Simulation summary

Compound; Space group; Theory; ΔEf [eV atom⁻¹]; experimental value
ferruccite (NaBF4); -; r²SCAN+D4; -3.19; formation enthalpy = -1844.7 kJ/mol (298 K)
orthorhombic InYBa2Se5; Cmc21, No. 36; vdW-DF-cx; -1.70; -
cubic Ni3MgC; Pm-3m, No. 221; revPBE+D3; -0.15; -
scheelite SrWO4; I41/a; vdW-DF2; -3.07; formation enthalpy = -1639 kJ/mol, or -2.832 eV/atom (298 K, Barin's thermochemical tables)